rhombohedral B2CS(11-20) surface [No. 160], 5.8 Å slab by GGA-PBEsol -> surface energy 1.3 J/m2
rhombohedral GaAl3O6 [No. 146], neutral Ga vacancy, periodic cell with 40 atoms by PBEsol+D3 -> net spin moment of the cell 3 μB, largest spin moment on one atom 0.293 μB
rhombohedral LiNbO3 [No. 161] by HSE06+D3(BJ) -> theoretical band gap 5.0 eV; vs measured: optical gap 3.91 eV (UV absorption edge at an absorption coefficient of 20 cm-1)
rhombohedral B6P [No. 166], neutral P vacancy, periodic cell with 28 atoms by r²SCAN -> net spin moment of the cell 0.999 μB, largest spin moment on one atom 0.331 μB
wurtzite CdSe by r²SCAN -> lattice constant a 4.340 Å, lattice constant c 7.078 Å, density 5.505 g/cm³, mean distance to the nearest neighbour 2.655 Å, shortest distance between two atoms 2.655 Å; vs measured: a = 4.309, c = 7.034 Å (hexagonal), density 5.74 g/cm³ (300 K)
rhombohedral In4Al4P4Sb3As [No. 160] by GGA-PBE -> density 4.290 g/cm³, mean distance to the nearest neighbour 2.492 Å, lattice constant a 8.540 Å, lattice constant c 20.80 Å, mean distance from As to its 4 nearest neighbours 2.586 Å, mean distance from Sb to its 4 nearest neighbours 2.700 Å
Ti2Pd3 [Cmcm] by r²SCAN -> lattice constant a 14.30 Å, lattice constant b 4.696 Å, lattice constant c 4.604 Å; vs measured: a = 14.33, b = 4.64, c = 4.61 Å (diffraction, on the paper's own axes)
tetragonal Sr2ZrSnO6 [No. 87] by GGA-PBE (remark: doubtful) -> lowest optical phonon at the zone centre (negative if imaginary) -82.87 cm⁻¹
In2GaAl2P5 [Cm], (010) surface, 8.0 Å film by GGA-PBE -> ionization energy 5.5 eV
HgS [P63mc] by Stillinger-Weber (force field) -> volume 25 Å³/atom; vs measured: HgS (F-43m): volume 25.05 Å³/atom (diffraction)
cubic MgIr2Si [No. 225] by GGA-PBEsol -> energy of formation -0.6 eV/atom
orthorhombic Si2N2O(0 1 0) surface [No. 36], 8.3 Å slab by GGA-PBE -> surface energy 2.0 J/m2
triclinic BiSbP2O10 [No. 2] by GGA-PBEsol -> mean electron mass 1.23 m_e
orthorhombic Ge2SnSiO8 [No. 47] by SevenNet-0 (machine-learned potential) -> volume 10 Å³/atom
orthorhombic SrI2 [No. 62] by HSE06@PBE -> theoretical widest gap near the Fermi level 4.712 eV, theoretical gap between filled and empty levels 4.712 eV
tetragonal Sc2AlN3 [No. 139] by GGA-PBEsol -> theoretical gap between filled and empty levels 0.195 eV
orthorhombic Ta2O5(0 1 0) surface [No. 59], 13.1 Å slab by PW91 -> theoretical band gap 0.9 eV; vs measured: Ta2O5 (phase not stated): band gap 4.0 eV (n-type)
monoclinic NaSi2N3 [No. 8], neutral N vacancy (3-fold site), periodic cell with 36 atoms by PBE0 -> theoretical gap between filled and empty levels 2.337 eV, net spin moment of the cell 1 μB, largest spin moment on one atom 0.168 μB
rhombohedral FePd(11-20) surface [No. 166], 6.7 Å slab by LDA -> density of states within about 0.2 eV of the Fermi level 0.944 states/eV per atom, spin polarisation near the Fermi level -66.10 %, largest spin moment on one atom 3.083 μB
trigonal BaTaSbO6(11-20) surface [No. 149], 10.7 Å slab by GGA-PBE -> ionization energy 7.2 eV
zinc-blende InP [F-43m], neutral P vacancy, 32-atom cell, In-rich by GGA-PBE -> defect formation energy 2.1 eV
Co2NiCu [I4/mmm] by SevenNet-l3i5 (machine-learned potential) (remark: without LO-TO splitting) -> top optical phonon 304 cm-1
tetragonal SnTe [No. 139], biaxially strained by +1% in the (001) plane by mBJ (remark: doubtful: the k-points may have missed a band edge, or a crossing of bands) -> theoretical gap between filled and empty levels 0.178 eV
tetragonal LiSr2CoN2 [No. 136], neutral N vacancy, periodic cell with 24 atoms by GGA-PBE -> theoretical gap between filled and empty levels 0.000 eV